First-principles data

## Ir1 Pt10 Rh1 in I4/mmm, (001) plane strained biaxially by +3%
DFT-HSE06 results
atomic volume: 15 Å^3/atom

## Ca1 Cd1 Mg1 Si2 in I$\bar{4}$m2
TPSS results
atomic volume: 21 Å^3/atom

## Ba1 Bi2 Sr2 in P$\bar{3}$m1
revPBE0 results
atomic volume: 46 Å^3/atom

## As1 Cl4 F1 Fr2 O1 in I4mm
PET-MAD-S 1.6 (machine-learned potential) results
atomic volume: 28 Å^3/atom

## CdZn4O5 in R3m, +1% biaxial strain in the (0001) plane
MACE-MPA-0 (machine-learned potential) results
atomic volume: 13 Å^3/atom

## Ni3 Ta4 in P6/mmm
DFT-r2SCAN results
atomic volume: 15 Å^3/atom

## NaBO2 in Cmc21, +3% uniaxial strain along [010]
PET-OMat-S+D3(BJ) (machine-learned potential) results
remark: doubtful: it relaxed to a cell whose proportions differ from the given one's by over 8%
atomic volume: 13 Å^3/atom
experimental value: unstrained NaBO2 (R-3c): volume = 11.08 Å³/atom (diffraction)

## TiNbGe2As2 in P4mm
DFT-HSE06 results
atomic volume: 17 Å^3/atom

## Ga2 Mg6 N1 in Fm$\bar{3}$m
PET-OMAD-S (machine-learned potential) results
atomic volume: 18 Å^3/atom

## titanium orthosilicate in F$\bar{4}$3m, (001) plane strained biaxially by +3%
WC results
atomic volume: 21 Å^3/atom

## BeS in R-3m
MACE-MPA-0+D3(BJ) (machine-learned potential) results
atomic volume: 14 Å^3/atom

## Ga2 Ir1 Ru1 in P4/mmm
DFT-PBEsol results
atomic volume: 14 Å^3/atom

## InSe in F-43m
rVV10 results
atomic volume: 36 Å^3/atom

## Sb1 Te5 in P2/m
DFT (LDA) results
atomic volume: 31 Å^3/atom

## Cl1 H2 Lu1 in R$\bar{3}$m
HSE06+D3(BJ) results
atomic volume: 13 Å^3/atom

## CuGaS2 in R-3m
DFT-HSE06 results
atomic volume: 19 Å^3/atom
experimental value: CuGaS2 (I-42d): volume = 18.75 Å³/atom (diffraction)

## Pd7 Zn1 in Fm$\bar{3}$m
MS0 results
atomic volume: 14 Å^3/atom

## O8 Sn1 Ti3 in Immm
r2SCAN+D3(BJ) results
atomic volume: 11 Å^3/atom

## In1 V2 in I4/mmm
PET-MAD-S 1.6 (machine-learned potential) results
atomic volume: 16 Å^3/atom

## Sn1 Ti3 in Pm$\bar{3}$m, ε_[111] = +1%, uniaxial
PET-MAD-S 1.6 (machine-learned potential) results
atomic volume: 18 Å^3/atom

## H6 K2 Zr1 in P$\bar{6}$2m
PET-OMat-S+D3(BJ) (machine-learned potential) results
atomic volume: 13 Å^3/atom

## Pb4 S1 Se1 Te2 in Pmm2
r2SCAN+SOC results
atomic volume: 32 Å^3/atom

## Al1 As3 B1 Ga1 in P3m1, 7.5 GPa
DFT-PBEsol results
atomic volume: 18 Å^3/atom

## Ta3 W5 in Im$\bar{3}$m
EAM (force field) results
atomic volume: 17 Å^3/atom